With r2SCAN, we obtain for As on the P site (3-fold site) in BaP3 (C2/m) (1/24 substitution) a lattice constant a of 11.78 Å, a lattice constant b of 7.714 Å, a lattice constant c of 4.799 Å, a mean distance from the doped site to its 3 nearest neighbours of 2.324 Å and a change in volume per atom of 0.560 %.
With r2SCAN, we obtain for Al on the Ga site (site 2 of 4) in Ga7NAs6 (I-4m2) (1/14 substitution) a lattice constant a of 3.904 Å, a lattice constant c of 38.25 Å, a mean distance from the doped site to its 4 nearest neighbours of 2.429 Å and a change in volume per atom of 0.044 %.
Calculations on Zn on the Hg site in Hg2Mo2O7 (P2/c) (1/8 substitution) with HSE06 yield a lattice constant a of 6.025 Å, a lattice constant b of 4.012 Å, a lattice constant c of 14.54 Å, a mean distance from the doped site to its nearest neighbour of 1.893 Å and a change in volume per atom of -2.011 %.
Calculations on Ca3AsP2 (P-62m) with r2SCAN yield a lattice constant a of 7.723 Å and a lattice constant c of 5.781 Å.
With r2SCAN, we obtain for Ge on the Al site (site 2 of 5) in ordered In1.5Al2.5N3P (P3m1) (1/15 substitution) a lattice constant a of 3.441 Å, a lattice constant c of 22.91 Å, a mean distance from the doped site to its nearest neighbour of 1.899 Å and a change in volume per atom of 0.420 %.
Calculations on Cr on the Ru site in TaRuP (Pnma) (1/8 substitution) with r2SCAN yield a lattice constant a of 6.276 Å, a lattice constant b of 3.710 Å, a lattice constant c of 7.151 Å, a mean distance from the doped site to its 4 nearest neighbours of 2.350 Å and a change in volume per atom of -0.589 %.
With r2SCAN, we obtain for In on the Cd site (site 2 of 3) in ordered Mg0.5Cd0.5S (P3m1) (1/9 substitution) a lattice constant a of 4.101 Å, a lattice constant c of 20.00 Å, a mean distance from the doped site to its 4 nearest neighbours of 2.590 Å and a change in volume per atom of 1.002 %.
As measured, Fe13Ge3 (Pm-3m) has a = 5.763 Å. With r2SCAN, we obtain for Fe13Ge3 (Pm-3m) a lattice constant a of 5.769 Å.
Calculations on Mg on the Na site (site 1 of 3) in Na2ZrSe3 (C2/m) (1/12 substitution) with r2SCAN yield a lattice constant a of 6.959 Å, a lattice constant b of 11.94 Å, a lattice constant c of 7.134 Å, a mean distance from the doped site to its 6 nearest neighbours of 2.842 Å and a change in volume per atom of -2.088 %.
Calculations on Mn on the Cd site (site 4 of 5) in Cd5HgTe6 (P1) (1/10 substitution) with r2SCAN yield a lattice constant a of 4.628 Å, a lattice constant b of 8.012 Å, a lattice constant c of 12.23 Å, a mean distance from the doped site to its 4 nearest neighbours of 2.754 Å and a change in volume per atom of -0.865 %.
Calculations on Fe substituting for Co (site 1 of 2) in Co2AgCu4 (R3m) (25% Fe) with r2SCAN yield a lattice constant a of 2.584 Å, a lattice constant c of 44.92 Å, a mean distance from the doped site to its 12 nearest neighbours of 2.577 Å and a change in volume per atom of 0.645 %.
With r2SCAN, we obtain for La6As2P3Se (P-1) a lattice constant a of 4.320 Å, a lattice constant b of 8.664 Å and a lattice constant c of 9.672 Å.
Calculations on Pt5Sn2 (P4/mmm) with r2SCAN yield a lattice constant a of 4.022 Å and a lattice constant c of 7.597 Å.
Calculations on Pb on the Bi site in In3Bi3Se8 (R-3m) (1/6 substitution) with r2SCAN yield a lattice constant a of 8.480 Å, a lattice constant c of 20.47 Å, a mean distance from the doped site to its 6 nearest neighbours of 3.035 Å and a change in volume per atom of -0.512 %.
Experimentally, ScAuSi (P-6m2) has a = 4.212 Å (single crystal, single-crystal diffractometry). With r2SCAN, we obtain for ScAuSi (P-6m2) a lattice constant a of 4.223 Å and a lattice constant c of 6.879 Å.
Calculations on Na on the Sc site in wolframite-type ScNbO4 (1/4 substitution) with HSE06 yield a lattice constant a of 4.811 Å, a lattice constant b of 5.806 Å, a lattice constant c of 5.163 Å, a mean distance from the doped site to its 6 nearest neighbours of 2.275 Å and a change in volume per atom of 3.961 %.
With r2SCAN, we obtain for Ba on the K site in KGaH (C2/m) (1/24 substitution) a lattice constant a of 8.120 Å, a lattice constant b of 4.702 Å, a lattice constant c of 7.344 Å, a mean distance from the doped site to its 4 nearest neighbours of 2.747 Å and a change in volume per atom of 0.512 %.
Calculations on P on the Zn site in ilmenite-type ZnSnO3 (25% P doping) with r2SCAN yield a lattice constant a of 5.349 Å.
With r2SCAN, we obtain for Hf2Co6B (P4/mmm) a lattice constant a of 3.812 Å and a lattice constant c of 7.297 Å.
Calculations on vanadium on the In site in In2Si2O7 (C2/m) (1/6 substitution) with HSE06 yield a lattice constant a of 6.572 Å, a lattice constant b of 8.585 Å, a lattice constant c of 4.692 Å, a mean distance from the doped site to its 6 nearest neighbours of 2.042 Å and a change in volume per atom of -2.019 %.
Calculations on Cd3Zn5Se8 (Pmm2) with r2SCAN yield a lattice constant a of 4.108 Å, a lattice constant b of 4.108 Å and a lattice constant c of 23.60 Å.
Calculations on MnAl11Au (Cm) with r2SCAN yield a lattice constant a of 10.41 Å, a lattice constant b of 7.405 Å and a lattice constant c of 7.378 Å.
With r²SCAN+D3(BJ), we obtain for ordered W0.4Mo0.6S1.2Se0.8 (Cm) a lattice constant a of 15.77 Å, a lattice constant b of 3.224 Å, a lattice constant c of 11.20 Å, a density of 6.794 g/cm³, a mean distance to the nearest neighbour of 2.432 Å and a β of the conventional cell of 92.23 °.
Calculations on Co substituting for Ru in RuI3 (P63/mcm) (1 in 6) with r²SCAN+rVV10 yield a lattice constant a of 6.977 Å, a lattice constant c of 6.247 Å, a mean distance from the doped site to its 6 nearest neighbours of 2.610 Å and a change in volume per atom of 1.799 %.